Calculated properties

HSEsol run on Sb4SeTe5 in C2/m, freestanding sheet, 1-layer slab finished: VBM depth below vacuum = 5.24 eV
LDA run on Pb2SSe in P4/mmm, (110) facet, 6.0 Å thin film finished: VBM depth below vacuum = 4.65 eV
PBE+D3(BJ) run on monoclinic InSe in C2/m, freestanding sheet, 3L finished: VBM depth below vacuum = 5.46 eV
GGA-PBE run on K2ClBr in R-3m, (11-20) facet, 8.8 Å thin film finished: VBM depth below vacuum = 5.58 eV
HSE06@PBE run on orthorhombic ZnSiN2, (010) facet, 12.6 Å thin film finished: VBM depth below vacuum = 7.07 eV
PW91 run on A-type Sc2O3, (0001) facet, 5.5 Å thin film finished: VBM depth below vacuum = 7.12 eV
LDA run on rhombohedral BN, freestanding sheet, 1-layer slab finished: VBM depth below vacuum = 6.09 eV
GGA-PBEsol run on BaWO4 in I41/amd, (110) facet, 11.3 Å thin film finished: VBM depth below vacuum = 7.16 eV
HSE06@PBE run on Bi2Sb2Se3Te3 in Cm, freestanding sheet, 2L (remark: doubtful) finished: VBM depth below vacuum = 5.61 eV
r²SCAN run on cubic GaAs, (110) facet, 14.2 Å thin film finished: VBM depth below vacuum = 5.19 eV; vs lab value: ionisation energy 5.56 eV ((110) face)
PBE+D3(BJ) run on MgSiO3 in C2/m, (100) facet, 10.4 Å thin film finished: VBM depth below vacuum = 6.51 eV
revPBE+D3(BJ) run on romarchite (SnO), freestanding sheet, 2L finished: VBM depth below vacuum = 4.39 eV; vs lab value: SnO (P4/nmm): ionisation energy 4.65 eV (film, p-type, measured in air, photoelectron spectroscopy in air)